Calculated properties

crystal; space group; functional; result; measured
GaBP2; #160; DFT-PBE; "single-crystal elastic constant C13 43.62 GPa; single-crystal elastic constant C33 266.3 GPa; single-crystal elastic constant C44 72.02 GPa; Poisson's ratio (Hill) 0.197; HV (empirical estimate) 11.77 GPa; aggregate compressional wave velocity VP 7.498 km/s"; -
Pt; Fm-3m; DFT-PBE; "mean density of states in a window of roughly ±0.2 eV centred on EF 1.881 states/eV per atom; average vF 4.051 10⁵ m/s; GH 55.56 GPa; polycrystalline Young's modulus (Hill) 155.2 GPa; single-crystal elastic constant C11 307.9 GPa; single-crystal elastic constant C12 220.4 GPa"; shear modulus = 64 GPa (approximate, depends on sample preparation), Young's modulus = 168 GPa (isotropic), C11 = 348.7 GPa (single crystal, 300 K, inelastic X-ray scattering), C12 = 245.8 GPa (single crystal, 300 K, inelastic X-ray scattering)